Y2Ti2O3S3 in P-4m2; PBEsol; lattice constant a: 3.669 Å; lattice constant c: 12.30 Å; density: 4.189 g/cm³; mean distance to the nearest neighbour: 2.204 Å; shortest distance from Ti to its first shell of neighbours: 1.898 Å; longest distance from Ti to its first shell of neighbours: 2.345 Å
A15 Cr3Si, ε_biax = +1% in the (110) plane; PBEsol; density of states within about 0.2 eV of the Fermi level: 0.698 states/eV per atom; energy relative to the unstrained cell: 3.514 meV/atom; mean in-plane stress, positive in tension: 5.187 GPa
Co2Ag3Cu in P2/m, P = 4.5 GPa; PBE; magnetic moment: 0.55 μB/atom
γ-P3N5 in Imm2, at 4 GPa; PET-OMat-S (machine-learned potential); volume: 9.3 Å³/atom [observed: P3N5 (Imm2) at ambient pressure: volume = 9.25 Å³/atom (diffraction)]